We ran PBE on HfZr$_3$O$_8$ (Amm2) (remark: doubtful) and found that its hole effective mass m$_h$* harmonically averaged over directions is 1.556 m_0. We ran PBEsol on rutile TiO2 (P42/mnm) (-0.5% biaxial strain in the (001) plane) and found that its lattice constant a is 4.571 Å, its unit-cell parameter c is 2.952 Å, its density ρ is 4.299 g/cm³, its average distance from each atom to its closest neighbor is 1.945 Å, its min. O–1NN distance is 1.945 Å and its longest O bond length in the first coordination shell is 1.966 Å. Measurements on unstrained TiO2 (rutile type, P42/mnm) find a = 4.6, c = 2.94 Å. Measurements on unstrained TiO2 (rutile, P42/mnm) find a density of 4.25 g/cm³. We ran PBEsol on TiIrCoAl (Pmmm) and found that its density ρ is 10.27 g/cm³, its average distance from each atom to its closest neighbor is 2.566 Å, its lattice constant a is 2.972 Å, its unit cell dimension b is 4.183 Å, its unit-cell parameter c is 4.238 Å and its mean distance between the iridium site and the 8 closest atoms is 2.577 Å. When ZrNbN$_2$ (P$\bar{6}$m2) (+4.5% strain applied along the [11$\bar{2}$0] axis) is calculated with PET-OMat-S (machine-learned potential), the strain energy per atom is 26.93 meV per atom and the uniaxial stress (tension positive) is 15.82 GPa. When La2YScO6 (Amm2) (at 5 GPa) is calculated with PBEsol (remark: doubtful), the hole effective mass m$_h$* harmonically averaged over directions is 1.193 m_0. When seifertite (silicon dioxide) is calculated with vdW-DF, the average volume per atom is 8 Å³ per atom. Experimentally, SiO2 (P3121) has a volume of 12.58 Å³/atom (diffraction). When ThRh2 (P63/mmc) (at 1.5 GPa) is calculated with r2SCAN, the average volume per atom is 19 Å³ per atom. In experiments on ThRh2 (P63/mmc) at ambient pressure, the volume is 18.09 Å³/atom (diffraction). When InGa$_2$AsSb$_2$ (I$\bar{4}$m2) (+0.5% strain applied along the [100] axis) is calculated with LDA, the strain energy per atom is 0.154 meV per atom and the uniaxial stress (tension positive) is 0.376 GPa. We ran PBE on sodium nitrite (Imm2) and found that its electron band mass is 3.09 m_0. When NbW2CN2 (Cm) (+0.75% biaxial strain in the (001) plane) is calculated with PBEsol, the D(E) averaged from about 0.2 eV below to about 0.2 eV above E$_F$ is 0.304 states/eV per atom, the strain energy per atom is 2.632 meV per atom and the average in-plane normal stress (+ tensile, − compressive) is 5.501 GPa. When CsLaS2 (R-3m) (+3% biaxial strain in the (0001) plane, other dimensions held) is calculated with PBE (remark: without LO-TO splitting), the highest Γ-point phonon frequency is 221 cm⁻¹. When Ga4TeSeS2 (Ama2) is calculated with MACE-MPA-0 (machine-learned potential), the formation energy is -0.4 eV atom⁻¹.